DFT results

At the DFT (r2SCAN) level, Sn3N4 (#159) shows a computed lowest direct bandgap of 0.730 eV. In experiments on Sn3N4 (γ, spinel, Fd-3m), the band gap is 1.55 eV.
At the DFT-LDA level, ZnMn6GeC2 (#123) shows an a-axis length of 3.717 Å, a unit-cell parameter c of 7.458 Å, a mass per unit volume of 7.923 g/cc and an avg. NN distance rNN of 2.007 Å.
At the DFT (r2SCAN) level, LiAsNF (#160) shows a computed band-gap energy of 1.77 eV.
At the DFT (r2SCAN) level, ZnSnO2 (#99) shows a computed lowest direct bandgap of 2.078 eV.
According to DFT (r2SCAN), Hf2PbSnO6 (#38) (biaxial ε∥ = +1%, (010) plane) has an average volume per atom of 14.3 Å3/atom.
According to GFN1-xTB (tight binding), MoSSe (#187) (ε_[1-100] = -0.8%, uniaxial) (remark: doubtful: it relaxed to a cell whose proportions differ from the given one's by over 8%) has an E(ε) − E(0) of 0.487 meV atom⁻¹ and a uniaxial tensile stress (negative in compression) of -1.042 GPa.
At the DFT-LDA level, SnRu2PbO6 (#123) (at 8 GPa) shows an average volume per atom of 11.3 Å3/atom.
At the DFT (r2SCAN) level, CrWAs2Cl2 (#187) shows a net spin moment of 0.24 μB/atom.
According to DFT (PBEsol), HTaO3 (R-3) (remark: without LO-TO splitting) has a top zone-centre optical mode of 1292 cm⁻¹.
According to DFT (PBE), Ni2YSi2 (#139) (biaxial ε∥ = +2.25%, (001) plane) has a density of states within about 0.2 eV of the Fermi energy of 0.566 states/eV per atom.
At the AM05 level, PtTiSe2Te2 (#156) (biaxial ε∥ = +1.5%, (0001) plane) (remark: doubtful: the average over energy may be far from the value at the Fermi level itself, and can even change the other way) shows a density of states within about 0.4 eV of the Fermi energy of 0.414 states/eV per atom.
At the DFT (PBEsol) level, rock-salt KCl (Fm-3m) (-2.4% biaxial strain in the (001) plane) shows an E(ε) − E(0) of 5.451 meV atom⁻¹ and a mean biaxial stress (tension positive) of -1.325 GPa.
According to hybrid DFT (HSE06), an ultrathin sheet of Sn2ZnO3 has a conduction band minimum below the vacuum level of 2.54 eV.
At the r²SCAN+D3(BJ) level, Ti2Nb2Se5Te3 (#6) shows an average volume per atom of 24.2 Å3/atom.
At the DFT-LDA level, CdPbO2 (P4mm) (on the lattice of CdSnO2) shows a computed band-gap energy of 0.67 eV.
According to WC, gamma-TiH (#131) (biaxial ε∥ = -1.2%, (001) plane) (remark: doubtful: the k-mesh, or the interpolation on it, may be too coarse) has a density of states within about 0.2 eV of the Fermi energy of 0.578 states/eV per atom.
According to DFT (PBEsol), Au10SrBa (#191) ([0001] axis strained by +1.6%, remaining dimensions unchanged) (remark: doubtful: the k-mesh, or the interpolation on it, may be too coarse) has an avg. NN distance rNN of 2.898 Å, a shortest bond length from Au to its first coordination sphere of 2.817 Å and a distance from Au to its farthest first-shell neighbor of 2.852 Å.
At the DFT (r2SCAN) level, ScAlN2 (P4/mmm) shows an average volume per atom of 10.1 Å3/atom.
At the DFT-LDA level, TiAs (#225) shows a formation enthalpy of -0.95 eV per atom. When TiAs (P63/mmc) is measured, the formation enthalpy is -35.8 kcal/mol (298 K).
At the AM05 level, GaFeMo (#107) (ε_[001] = +2.4%, uniaxial) (remark: doubtful) shows an average volume per atom of 12.8 Å3/atom.
At the MACE-MPA-0 (machine-learned potential) level, NiPd (#166) (biaxial ε∥ = -1%, (0001) plane) shows an average volume per atom of 13.2 Å3/atom.
According to DFT (PBE), tetragonal TiBaO3 (#99) (biaxial ε∥ = +1%, (110) plane) has an E(ε) − E(0) of 1.687 meV atom⁻¹ and a mean biaxial stress (tension positive) of 2.223 GPa.
At the DFT-LDA level, Ag2BaPAs (#107) shows a formation enthalpy of -0.52 eV per atom.
At the DFT-LDA level, InGa2As2Bi (#156) shows an average volume per atom of 26.7 Å3/atom.
At the PBE+D3(BJ) level, SnHgSe2 (Cm) (+1% biaxial strain in the (001) plane) shows an a-axis length of 11.86 Å, a lattice parameter b of 4.159 Å, a unit-cell parameter c of 4.534 Å, a mass per unit volume of 7.559 g/cc, an avg. NN distance rNN of 2.674 Å and a shortest bond length from Sn to its first coordination sphere of 2.631 Å.
At the PET-OMat-S (machine-learned potential) level, InGa2P3 (I-4m2) (on the lattice of InGa2As3) shows an elastic stiffness coefficient c44 of 42.65 GPa, a ν_VRH of 0.123, an isotropic aggregate VP of 4.706 km s⁻¹, a S-wave velocity of the polycrystalline material of 3.087 km s⁻¹ and a θD from elastic constants of 341.1 K.
According to DFT (PBEsol), rock-salt ScN has a bulk modulus B of 216 GPa. When it is measured, the bulk modulus is 221 GPa (powder, synchrotron XRD in a diamond anvil cell to 53.9 GPa).
According to DFT (PBEsol), Na3CsS2 (#12) has a static dielectric constant κ of 9.5.
According to SevenNet-l3i5 (machine-learned potential), Zn3Mg2O5 (#8) has a bulk modulus B of 124 GPa.
According to GLLB-SC, Zn2SeTe (#156) has an electron band mass of 0.11 m₀.
According to MACE-MPA-0 (machine-learned potential), Y2InGa5 (I4/mmm) (remark: without LO-TO splitting) has a top zone-centre optical mode of 198 cm⁻¹.
At the rigid-ion Morse (force field) level, Ca2TiSiO6 (P4/mmm) shows an average volume per atom of 10.5 Å3/atom. In the lab, Ca2TiSiO6 (Fm-3m) shows a volume of 10.17 Å³/atom (diffraction).